Compound & Space group & Case & Functional & Remark & Result & expt. \\
\hline
rhombohedral BiFeO$_3$ & R3c & - & GGA-PBEsol & doubtful: it includes the strain energy of another functional's geometry & E$_f$ -1.3 eV atom⁻¹ & - \\
WMoS2Se2 & P-6m2 & +1% uniaxial strain along [1-100] & LDA & - & electron band mass 0.60 mₑ & - \\
ordered Mg$_{0.5}$Cd$_{0.5}$SnO$_3$ & R3 & - & r²SCAN & - & computed direct band gap 2.253 eV & - \\
Si5Ge3Sn2 & R3m & - & LDA & - & bulk modulus 72 GPa & - \\
Pt2TlS3 & P-3m1 & +0.75% biaxial strain in the (0001) plane & GGA-PBE & - & computed direct band gap 0.983 eV & - \\
CuGaBr4 & - & sheet & GGA-PBE & - & electron affinity χ 4.8 eV & - \\
NiCoB$_2$ & P2$_1$/m & - & vdW-DF & - & computed E$_{gap}$ 0.0 eV & - \\
KVOF3 & C2/m & - & PBE+U & - & unit-cell parameter a 13.93 Å; unit-cell edge length b 7.713 Å; c 7.361 Å; β (conventional cell) 104.9 deg & - \\
ordered Mg$_{0.5}$Zn$_{0.5}$SnO$_3$ & R3 & +2% biaxial strain in the (11-20) plane & GGA-PBE & doubtful & hole effective mass (harmonic mean over directions) 2.304 mₑ & - \\
NbWO$_4$ & Cmmm & at 2 GPa & GGA-PBEsol & - & DOS near E$_F$ (about ±0.2 eV) 0.487 states/eV per atom & - \\
LaS$_2$ & P4/nmm & on the lattice of ErS2 & GGA-PBEsol & - & mean distance to the closest neighbouring atom 2.715 Å; ⟨d⟩ from the La site to its 9 NNs 2.816 Å & - \\
Nb2S3Te & - & sheet & WC & - & DOS near E$_F$ (about ±0.2 eV) 0.828 states/eV per atom & - \\
chalcopyrite CuGaTe2 & I-42d & on the lattice of CuAlTe2 & GGA-PBEsol & - & mean distance to the closest neighbouring atom 2.568 Å; ⟨d⟩ from the Ga site to its 4 NNs 2.644 Å & - \\
Ta$_2$O$_5$ & Cmmm & +3% uniaxial strain along [100], other dimensions held & PW91 & doubtful & electron band mass 0.41 mₑ & - \\
w-AlN & - & - & GGA-PBE & without LO-TO splitting & highest optical phonon frequency at Γ 706 cm⁻¹ & AlN (F-43m): highest zone-centre phonon = 646 cm⁻¹ (film, infrared spectroscopic ellipsometry) \\
zinc-blende InP & F-43m & -2.25% uniaxial strain along [110] & optB88-vdW & without LO-TO splitting & highest optical phonon frequency at Γ 292 cm⁻¹ & unstrained InP (zinc blende, F-43m): highest zone-centre phonon = 302 cm⁻¹ (confocal micro-Raman) \\